DFT results

rev-vdW-DF2 gives a nanosheet of 1T-SnSSe (3L) a calculated VBM–CBM gap of 0.57 eV. When SnSSe (alloy, P-3m1) is measured, the band gap is 1.59 eV (nanostructure, diffuse reflectance).